Simulation summary

Compound; Symmetry; Case; Theory; Remark; Result; experiment
Li4Cd2SnGeS8; Pm; -; r²SCAN; -; mean electron effective mass 0.30 m_e; -
CsCoCl3; P63/mmc; -; r²SCAN; -; volume 27.4 Å³/atom; volume 27.09 Å³/atom (diffraction)
TaWMo2; P2/m; -; r²SCAN; -; "lattice constant a 2.774 Å; lattice constant b 4.490 Å; lattice constant c 5.297 Å; β of the conventional cell 99.91 °"; -
C49 HfGe2; -; neutral Hf vacancy (V_Hf), 30-atom cell, Hf-rich; TPSS; doubtful: it includes the strain energy of another functional's geometry; formation energy 2.32 eV; -